Computed values

* OsRuB4 (Pmm2), +2% biaxial strain in the (001) plane: GGA-PBE DOS near EF (about ±0.2 eV) 0.216 states/eV per atom
* Ga6SbBi5 (Pmm2), +2.4% [100] uniaxial strain: r²SCAN longest Bi bond length in the first coordination shell 2.765 Å, ⟨ε⊥⟩ -0.619 %
* ordered Hf0.75Zr0.25O2 (I-42m), -3% [001] uniaxial strain: GGA-PBEsol calculated minimum direct energy gap 4.083 eV
* FePtNi6 (Pmm2), (010) plane strained biaxially by -1%: GGA-PBEsol cell volume per atom 11.0 Å^3/atom
* GeSi3O8 (Cmmm), +2.25% shear strain between [010] and [001]: SevenNet-l3i5+D3(BJ) (machine-learned potential) strain energy 2.246 meV atom⁻¹, shear stress 3.880 GPa
* cubic diamond (C), +3% [001] uniaxial strain: GGA-PBE cell volume per atom 5.8 Å^3/atom; vs measured: unstrained C (Fd-3m): volume 5.67 Å³/atom (303 K, diffraction)
* BaMnSb2 (I4/mmm), ε_biax = +2.4% in the (001) plane, all other strains zero: GGA-PBE (remark: not the ground state) total magnetic moment per atom 1.09 μB/atom
* Ag2KInF6 (Fm-3m): PBE+D3(BJ) (remark: doubtful: it includes the strain energy of another functional's geometry) E_form -1.76 eV per atom
* CdSeMoO6, two-dimensional (2D) nanosheet: r²SCAN calculated minimum direct energy gap 3.834 eV
* In2AlAs3 (P3m1), in the unit cell of In2AlSb3: MACE-MPA-0+D3(BJ) (machine-learned potential) (remark: without LO-TO splitting) ω_max(Γ) 268 1/cm
* Li2VNbO6 (R3): GGA-PBE (remark: doubtful) me* 2.18 m0
* AuPbO2 (P6_3/mmc), +0.8% [0001] uniaxial strain: PET-MAD-S 1.6 (machine-learned potential) cell volume per atom 18.1 Å^3/atom
* rutile SnO2 (P42/mnm), +1.5% biaxial strain in the (110) plane, other dimensions held: LDA (remark: without LO-TO splitting) ω_max(Γ) 714 1/cm; vs measured: unstrained SnO2 (rutile, P42/mnm): highest zone-centre phonon 782 cm⁻¹ (single crystal, B2g)
* ordered CdIn1.5Ga0.5O4 (R-3m), ε_biax = +1.6% in the (0001) plane, all other strains zero: MACE-MPA-0 (machine-learned potential) strain energy 6.688 meV atom⁻¹, avg. in-plane stress (+ = tension) 4.676 GPa
* GaAl2N2As (P3m1): GGA-PBEsol lowest q = 0 optical phonon frequency ν_opt (minus sign if imaginary) 68.94 1/cm
* Sc2AlN3 (C2/m): r²SCAN calculated energy band gap 0.85 eV